InAlGaN3 [#8]
functional: LDA
remark: doubtful
hole mass (harmonic mean over directions): 0.528 m_e

LiAuTaCl6 [#146]
functional: rev-vdW-DF2
volume: 23.0 Å³ per atom

NaYbS2 [R-3m], +2% uniaxial strain along [0001]
functional: r2SCAN
lattice constant a: 3.880 Å
lattice constant c: 20.16 Å
density: 4.930 g/cm³
mean distance to the nearest neighbour: 2.750 Å
shortest distance from Na to its first shell of neighbours: 2.913 Å
longest distance from Na to its first shell of neighbours: 2.913 Å
experiment: unstrained NaYbS2 (R-3m): a = 3.91, c = 20 Å (diffraction)

ordered Ba0.5Sr0.5TiO3 [#123], (001) biaxial strain, ε∥ = +1.5%, ε⊥ = 0
functional: optB88-vdW
calculated smallest direct gap: 1.928 eV
experiment: Ba0.5Sr0.5TiO3 (alloy, Pm-3m): smallest direct gap 3.96 eV (film, optical transmittance)

ordered Mg0.75Zn0.25S [#12], +2.4% isotropic strain within the (010) plane
functional: r2SCAN
calculated band gap: 1.99 eV

Si2N2O [#36], -2.4% isotropic strain within the (010) plane
functional: PBEsol
longest distance from O to its first shell of neighbours: 1.625 Å
strain normal to the (010) plane: 1.024 %

Pb2TiMnO6 [P4/mmm]
functional: PET-OMat-S (machine-learned potential)
elastic constant C44: 94.23 GPa

Cs3BrI2 [#12]
functional: AM05
volume: 46.7 Å³ per atom

SnWO5 [#107]
functional: PET-OMat-S+D3(BJ) (machine-learned potential)
remark: without LO-TO splitting
highest zone-center phonon: 997 cm⁻¹

Ga5AlP6 [#156]
functional: PBE
density: 3.724 g/cm³
mean distance to the nearest neighbour: 2.383 Å
lattice constant a: 3.894 Å
lattice constant c: 19.06 Å
mean distance from the P site to its 4 nearest neighbours: 2.384 Å

Mg2ZnSSe2 [#119]
functional: r2SCAN
formation energy: -1.31 eV per atom

NbWV2Si4 [#25]
functional: PBEsol
density of states within about 0.2 eV of the Fermi level: 0.571 states/eV per atom

PdC [#225]
functional: PBEsol
density of states within about 0.2 eV of the Fermi level: 0.585 states/eV per atom
mean Fermi velocity: 5.810 10⁵ m/s

ordered Ge0.1Si0.9 [#160], -2% strain applied along the [1-100] axis
functional: SevenNet-0 (machine-learned potential)
volume: 20.5 Å³ per atom

NaLaTi2O6 [#123], -1.2% strain applied along the [010] axis
functional: PBEsol
energy relative to the unstrained cell: 1.453 meV/atom
uniaxial stress, positive in tension: -3.101 GPa

half-Heusler LiZnAs
functional: GW (G0W0 from PBE)
calculated band gap: 1.43 eV
experiment: band gap 1.51 eV

Ta2NbMoSe8 [Imm2]
functional: optB88-vdW
remark: doubtful
density of states within about 0.4 eV of the Fermi level: 0.585 states/eV per atom

bcc Si [#229]
functional: PET-MAD-S 1.6 (machine-learned potential)
volume: 14.1 Å³ per atom
experiment: Si (Fd-3m): volume 20.02 Å³/atom (diffraction)

Fe3NiSi8 [#47]
functional: PBEsol
volume: 12.7 Å³ per atom

Ca2N [#166]
functional: rev-vdW-DF2
volume: 23.9 Å³ per atom
experiment: volume 24.02 Å³/atom (298 K, diffraction)

GeSiO4 [I-4]
functional: PBE0
calculated smallest direct gap: 7.530 eV

H2Sb2TiO6 [P-3m1], on the lattice of H2Sb2ZrO6
functional: MS2
calculated smallest direct gap: 2.454 eV

GeSn2N4 [#6], at 6 GPa
functional: HSE06+D3(BJ)
calculated band gap: 1.87 eV

GeHfO4 [#65], -2.4% strain applied along the [001] axis
functional: HSE06@PBE
calculated smallest direct gap: 3.291 eV